First-principles data

* Li₂BaSbP [I4mm, #107], at the lattice parameters of Li₂BaAsP: optB86b-vdW calculated band gap 0.00 eV
* In₃PAsSb [C222₁, #20]: PBEsol lowest optical phonon at the zone centre (negative if imaginary) 42.63 cm⁻¹, mean lattice thermal conductivity at 300 K 10.64 W/(m K), mean lattice thermal conductivity at 300 K with a single isotope of each element 10.66 W/(m K)
* LiAlGe [F-43m]: HSE06 volume 17.7 Å³/atom; vs measured: volume 17.81 Å³/atom (293 K, diffraction)
* Ga3AlP2Sb2 [R3m], +2.4% uniaxial strain along [11-20], other dimensions held: r2SCAN lowest optical phonon at the zone centre (negative if imaginary) 43.86 cm⁻¹